DFT results

Formula; Symmetry; Functional; V/N [Å³ per atom]; measured
Ga2Te3 (gallium(III) telluride); Imm2; DFT (r2SCAN); 32; -
Sc2IrGa; Fm-3m; DFT (r2SCAN); 18; -
Ti3GaC; Cmcm; DFT (r2SCAN); 14; -
Ge2Te3; P-31m; vdW-DF-cx; 29; -
Yb4OF6; P4_2/nmc; DFT (r2SCAN); 15; -
Sr5Nb4O15 (strontium niobium oxide); P-3c1; hybrid DFT (HSE06); 13; volume 13.30 Å³/atom (293 K, diffraction)
SrNiN; Pnma; DFT (r2SCAN); 17; -
CaCuIn5; P4/mmm; DFT (r2SCAN); 24; -
WSbAsO6; Amm2; hybrid DFT (HSE06); 14; -
Ni5Zn2Sb (nickel zinc antimonide); Cmmm; DFT (r2SCAN); 12; -
Au2SnF8 (gold tin fluoride); P-1; r2SCAN+rVV10; 14; -
SbO5P; P2_12_12_1; DFT (r2SCAN); 13; SbO5P (C2/c): volume 12.35 Å³/atom (diffraction)
SrNi3Ga2 intermetallic; Cmmm; DFT (r2SCAN); 16; -
layered lithium niobite; -; r2SCAN+rVV10; 9; volume 9.66 Å³/atom (diffraction)
Ti5GeSi2; Cmcm; DFT (r2SCAN); 16; -
PbTi2O6 (lead titanium oxide); Pbcn; r2SCANh; 11; -